A freestanding sheet of PtPdSe$_2$S$_2$ (+1% uniaxial strain along a shortest lattice vector) was studied in PW91, where its energy difference ΔE with respect to the unstrained lattice equals 0.852 meV atom⁻¹ and its σ$_{2D}$ (uniaxial, tensile positive) equals 0.492 N/m. the Pt-Sn compound PtSn$_4$ (space group Ccce, #68) was studied in r2SCAN, where its DOS near E$_F$ (about ±0.2 eV) equals 0.307 states/eV per atom. Within PBE, CsLiI2 (space group P-3m1) (remark: doubtful) is found to have a hole effective mass (harmonic mean over directions) of 1.004 m0. NaLiTaNbO6 (space group R3) (+1.2% biaxial strain in the (0001) plane) was studied in PBE, where its conduction-band effective mass equals 1.34 m0. BeCdO$_2$ (beryllium cadmium oxide) (space group P3m1, #156) was studied in PBE, where its mass density equals 5.603 g/cc, its average distance from each atom to its closest neighbor equals 1.787 angstrom, its cell parameter a equals 3.091 angstrom, its lattice parameter c equals 5.497 angstrom and its mean bond length between the Cd site and its 4 nearest neighbours equals 2.168 angstrom. BaAlSiH (space group P3m1) (+3% biaxial strain in the (10-10) plane) was studied in GW (G0W0@PBE) (remark: doubtful: the step to a band edge, which was taken from another method's bands, may not hold here), where its calculated smallest valence-to-conduction band gap at the same k-point equals 1.441 eV. Measurements on Ta2O5 (Amm2) find a band gap of 4.0 eV (powder, diffuse reflectance). Ta2O5 (space group C2/m) was studied in PBE, where its calculated smallest valence-to-conduction band gap at the same k-point equals 3.369 eV. TaMoSe4 (space group P2/m) (at 1.5 GPa) was studied in r²SCAN+rVV10, where its calculated bandgap equals 0.00 eV. Within rSCAN, WTiSi$_2$ (tungsten titanium silicide) (space group Pmc2$_1$, #26) (+2% uniaxial strain along [001], other dimensions held) is found to have a calculated bandgap of 0.00 eV. Experimentally, InGaO3 (β-Ga2O3 type, C2/m) has a band gap of 3.3 eV (approximate). InGaO$_3$ (indium gallium oxide) (space group Cm, #8) was studied in HSEsol, where its calculated bandgap equals 2.72 eV. Within PBEsol, Pd$_6$GeSi$_2$ (space group P$\bar{6}$, #174) (-3% biaxial strain in the (0001) plane) (remark: doubtful: the k-mesh, or the interpolation on it, may be too coarse) is found to have a DOS near E$_F$ (about ±0.2 eV) of 0.228 states/eV per atom. In the lab, CuO (C2/c) shows a volume of 9.85 Å³/atom (diffraction). Within PBE, cupric oxide (CuO) (space group Cmc2$_1$, #36) is found to have a V/N of 11.6 A^3/atom. ordered Ge$_{0.5}$Si$_{0.5}$O$_2$ (space group Cmmm, #65) (+1% uniaxial strain along [001]) was studied in PET-OMat-S (machine-learned potential), where its lowest zone-center optical phonon frequency (negative if imaginary) equals 155.1 cm^-1. Within LDA, Cu$_2$CdO$_4$ (copper cadmium oxide) (space group Fd$\bar{3}$m, #227) is found to have a DOS near E$_F$ (about ±0.4 eV) of 0.866 states/eV per atom, a spin polarization ratio near the Fermi energy of 2.14 %, a highest spin moment of any atom of 0.373 Bohr magnetons and an energy relative to the I41/amd phase of 58.72 meV atom⁻¹. In$_2$NAs (space group Pm, #6) was studied in r2SCAN, where its DOS near E$_F$ (about ±0.4 eV) equals 0.097 states/eV per atom. VWN$_2$ (vanadium tungsten nitride) (space group Imm2, #44) (-1% biaxial strain in the (010) plane) was studied in rev-vdW-DF2, where its DOS near E$_F$ (about ±0.2 eV) equals 0.485 states/eV per atom and its mean Fermi velocity ⟨v$_F$⟩ equals 4.205 10⁵ m/s. Within r2SCAN, WVSeTe$_3$ (space group P3m1, #156) is found to have a highest spin moment of any atom of 1.154 Bohr magnetons. CuAu2In3 (space group P3m1) was studied in RPBE, where its DOS near E$_F$ (about ±0.2 eV) equals 0.370 states/eV per atom. ordered InAs$_{0.5}$Sb$_{0.5}$ (space group R$\bar{3}$m, #166) (+1% biaxial strain in the (10-10) plane) was studied in PET-OMAD-S (machine-learned potential), where its V/N equals 25.2 A^3/atom. A freestanding sheet of LiScCl$_4$ (lithium scandium chloride) was studied in HSE06, where its calculated bandgap equals 4.65 eV. niobium phosphide (NbP) (space group I4$_1$md, #109) (-2% biaxial strain in the (110) plane) was studied in PBEsol, where its V/N equals 15.1 A^3/atom. Within PET-OMat-S (machine-learned potential), a freestanding sheet of ZrSnS$_2$Se$_2$ (+1% uniaxial strain along a shortest lattice vector) is found to have an energy difference ΔE with respect to the unstrained lattice of 0.713 meV atom⁻¹ and a σ$_{2D}$ (uniaxial, tensile positive) of 0.553 N/m. ordered Cd$_{0.5}$Zn$_{0.5}$S (space group P3m1, #156) (+3% uniaxial strain along [11-20]) was studied in PET-OMAD-S (machine-learned potential), where its V/N equals 22.1 A^3/atom. PbZrO$_2$Se (space group P4/mmm, #123) (at 20 GPa) was studied in PBE (remark: doubtful: the cells may differ in a second way, such as a distortion that only some of them made, so their differences needn't come from the stated change), where its cell parameter a equals 4.035 angstrom, its lattice parameter c equals 5.039 angstrom, its mass density equals 8.288 g/cc, its average distance from each atom to its closest neighbor equals 2.288 angstrom, its shortest O nearest-neighbour distance equals 2.014 angstrom and its distance from oxygen to the furthest atom in its first coordination sphere equals 2.030 angstrom. When RhGe (Pnma) is measured, the formation enthalpy is -0.5897 eV/atom (direct synthesis calorimetry). rhodium germanide (RhGe) (space group F$\bar{4}$3m, #216) was studied in PBEsol (remark: doubtful: it includes the strain energy of another functional's geometry), where its enthalpy of formation equals 0.07 eV atom⁻¹. Within r2SCAN, Mg$_2$ZnO$_3$ (magnesium zinc oxide) (space group P$\bar{3}$m1, #164) (-0.8% uniaxial strain along [0001]) is found to have a V/N of 9.4 A^3/atom. Within PBE, wurtzite gallium nitride (space group P6$_3$mc, #186) (on the lattice of AlN) is found to have an average distance from each atom to its closest neighbor of 1.905 angstrom and a mean bond length between the Ga site and its 4 nearest neighbours of 1.905 angstrom. In experiments on Co2FeSi (Fm-3m), the ordered moment is 2.6 μB (L2_1 full Heusler, for Fe, 300 K, XMCD at L2). Within PBE, Heusler Co$_2$FeSi is found to have a mean Fermi velocity ⟨v$_F$⟩ of 2.852 10⁵ m/s and a highest spin moment of any atom of 2.773 Bohr magnetons. As measured, unstrained Au5Sn (ζ', R32) has a density of 16300 kg/m³, or 16.3 g/cm³. As measured, unstrained Au5Sn (R32) has a = 5.092, c = 14.333 Å (diffraction). Within PBE, the Au-Sn compound Au$_5$Sn (space group R32, #155) (-0.75% biaxial strain in the (0001) plane) is found to have a cell parameter a of 5.124 angstrom, a lattice parameter c of 14.87 angstrom, a mass density of 16.26 g/cc, an average distance from each atom to its closest neighbor of 2.935 angstrom, a shortest Sn nearest-neighbour distance of 2.959 angstrom and a distance from tin to the furthest atom in its first coordination sphere of 3.018 angstrom. Within EAM (force field), the Fe-Co-Pt-Ni compound Fe$_2$CoPt$_3$Ni$_2$ (space group Cmmm, #65) is found to have a bulk modulus K of 196 GPa. Within PBEsol, a sheet of MoSe2 (+0.5% biaxial strain in its plane) (remark: without LO-TO splitting) is found to have a highest Γ-point phonon frequency of 354 cm^-1. When RbBr (Fm-3m) is measured, the volume is 40.65 Å³/atom (diffraction). NaCl-type rubidium bromide was studied in SevenNet-l3i5 (machine-learned potential), where its V/N equals 43.7 A^3/atom.